First-principles data

LuPd₅Al₂ [No. 139], keeping the NpPd₅Al₂ lattice / HSE06 / calculated band gap 0.00 eV
V₄AuAlB₂ [No. 187] / OFR2 / calculated band gap 0.00 eV
KBa₂BiO₅ [No. 71], -1.5% biaxial (010) strain at constant perpendicular cell length / SG4 / energy relative to the unstrained cell 6.088 meV/atom / mean in-plane stress, positive in tension -3.293 GPa
Gd₂CN₂O₂ [No. 164], +0.75% isotropic strain within the (0001) plane / MS1 (remark: doubtful) / mean electron effective mass 5.16 electron masses
C₆H₂F₄ [No. 14], under 4 GPa pressure / r2SCAN+D3(BJ) / volume 9.1 Å³ per atom [experiment: C6H2F4 (P21/c) at ambient pressure: volume = 11.81 Å³/atom (173 K, diffraction)]
Sr₂PtCd [No. 160] / PET-MAD-S 1.6 (machine-learned potential) / formation energy -0.57 eV per atom
Ni₄BGe [No. 123] / r2SCAN / bulk modulus 197 GPa
KYO2 [P63/mmc], at 10 GPa / PBEsol / elastic constant C33 201.2 GPa / elastic constant C44 52.34 GPa / Poisson's ratio (Hill average) 0.285 / longitudinal speed of sound in a polycrystal 6.877 km/s / transverse speed of sound in a polycrystal 3.772 km/s / elastic Debye temperature 515.5 K
Y₄Ir₇Pb₆ [No. 229], +1% strain applied along the [001] axis / r2SCAN / calculated band gap 0.00 eV
Ni4SiGe [Pmn21] / LDA / density of states within about 0.4 eV of the Fermi level 0.425 states/eV per atom
Rh₃Zn₂In [No. 123] / SevenNet-0 (machine-learned potential) / shear modulus (Hill average) 44.12 GPa / Young's modulus (Hill average) 121.8 GPa / elastic constant C11 189.0 GPa / elastic constant C12 149.3 GPa / elastic constant C13 159.7 GPa / elastic constant C33 221.1 GPa
AgTaO₃ [No. 221], keeping the KTaO₃ lattice / PET-OMat-S (machine-learned potential) / longitudinal speed of sound in a polycrystal 5.842 km/s / transverse speed of sound in a polycrystal 3.048 km/s / elastic Debye temperature 431.1 K
ScSb₃S₂Se₂Te₂ [No. 8] / rev-vdW-DF2 / volume 27.8 Å³ per atom
GeBi2Te4 [R-3m], -3.6% uniaxial strain along [11-20], other dimensions held / r2SCAN+rVV10 / mean electron effective mass 0.16 electron masses
Cd₃Be₅S₄Se₄ [No. 156], under 8 GPa pressure / r2SCAN / calculated band gap 1.03 eV
Ti8Fe6IrRh [I4/mmm] / r2SCAN (remark: doubtful) / elastic constant C13 60.12 GPa / elastic constant C33 236.2 GPa / elastic constant C44 73.92 GPa / largest spin moment on one atom 1.460 μB / Poisson's ratio (Hill average) 0.227 / longitudinal speed of sound in a polycrystal 5.500 km/s